DFT results

Task: estimate the DFT-HSE06 result for TlNaK₂F₆ (Fm3̄m, #225).
Answer: calculated band gap 5.7 eV

Task: estimate the DFT-HSE06 result for CaLaSe2 (I41/amd).
Answer: calculated band gap 0.0 eV

Q: What does DFT-r2SCAN give for Cu₄Dy₄K₂Se₉ (C2/m, #12) (remark: 4f levels left out)?
A: The calculated band gap is 0.9 eV.

Q: What does DFT-HSE06 give for Rb2In2SnO6 (C2/m)?
A: The calculated band gap is 3.8 eV.

Task: estimate the DFT-HSE06 result for Mg₃K₂Cl₈ (C2/m, #12).
Answer: calculated band gap 6.5 eV

Task: estimate the DFT-r2SCAN result for TiRuAl (Cmcm).
Answer: calculated band gap 0.0 eV

Task: estimate the DFT-r2SCAN result for NaW₂O₉As (P2₁2₁2₁, #19).
Answer: calculated band gap 2.3 eV

Q: What does DFT-r2SCAN give for In₂Au₂Ag (P4/mbm, #127)?
A: The calculated band gap is 0.0 eV.

Task: estimate the DFT-HSE06 result for rubidium iron tetrafluoride (P4/mbm, #127).
Answer: calculated band gap 4.9 eV

Q: What does DFT-r2SCAN give for Y₁₄LaCa (Amm2, #38)?
A: The calculated band gap is 0.0 eV.

Task: estimate the r²SCAN+rVV10 result for SnAg₂K₃Cl₉ (P3̄m1, #164).
Answer: calculated band gap 0.0 eV

Q: What does DFT-HSE06 give for Ta2Ru3Ge2 (R3m)?
A: The calculated band gap is 0.9 eV.

Task: estimate the DFT-HSE06 result for Ca3BiI3 (Pm-3m).
Answer: calculated band gap 2.0 eV

Q: What does DFT-HSE06 give for MoLuRa₂O₆ (Immm, #71)?
A: The calculated band gap is 1.1 eV.

Q: What does GW (G0W0@r²SCAN) give for Al₂Mg₂Se₅ (P3̄m1, #164)?
A: The calculated band gap is 2.9 eV.

Task: estimate the DFT-HSE06 result for Rb₃AsO₃ (P2₁3, #198).
Answer: calculated band gap 4.5 eV

Task: estimate the DFT-HSE06 result for CeAlB₂O₆ (R3̄, #148).
Answer: calculated band gap 4.6 eV

Q: What does DFT-r2SCAN give for WLa₃O₆Cl₃ (P6₃/m, #176)?
A: The calculated band gap is 3.6 eV.
Experimentally, it has an optical gap of 3.84 eV (powder, diffuse reflectance).

Q: What does DFT-r2SCAN give for Zn₈Cu₄Zr (I4/mmm, #139)?
A: The calculated band gap is 0.0 eV.

Q: What does DFT-HSE06 give for vanadium(IV) oxide (C2/m, #12)?
A: The calculated band gap is 2.0 eV.
When VO2 (monoclinic M1, P21/c) is measured, the band gap is 0.6 eV.

Q: What does DFT-r2SCAN give for Pd₅BaGe₂ (Immm, #71)?
A: The calculated band gap is 0.0 eV.

Task: estimate the r²SCAN+U result for CsCoF6 (C2/m).
Answer: calculated band gap 1.4 eV

Q: What does DFT-r2SCAN give for Ga₂Ca₈Ge (C2/m, #12)?
A: The calculated band gap is 0.0 eV.

Task: estimate the DFT-HSE06 result for GdKCs₂F₆ (I4/m, #87).
Answer: calculated band gap 8.3 eV

Q: What does DFT-HSE06 give for HoPr₂K₃O₆ (C2/m, #12) (remark: 4f levels left out)?
A: The calculated band gap is 5.2 eV.

Q: What does DFT-HSE06 give for barium hexafluorohafnate (Cmme, #67)?
A: The calculated band gap is 9.5 eV.

Q: What does r²SCAN+rVV10 give for La₂CaAs₂ (P4/mbm, #127)?
A: The calculated band gap is 0.0 eV.

Task: estimate the DFT-HSE06 result for rubidium aluminate (Fd3̄m, #227).
Answer: calculated band gap 5.1 eV

Q: What does r²SCAN+rVV10 give for neptunium monoantimonide (P4/mmm, #123)?
A: The calculated band gap is 0.0 eV.

Q: What does DFT-HSE06 give for Mn₃O₂F₄ (P4₂/mnm, #136)?
A: The calculated band gap is 3.1 eV.

Task: estimate the DFT-HSE06 result for AlCu₂F₆ (Pnnm, #58).
Answer: calculated band gap 0.5 eV

Task: estimate the DFT-HSE06 result for Hf₃O₃N₂ (Cm, #8).
Answer: calculated band gap 4.5 eV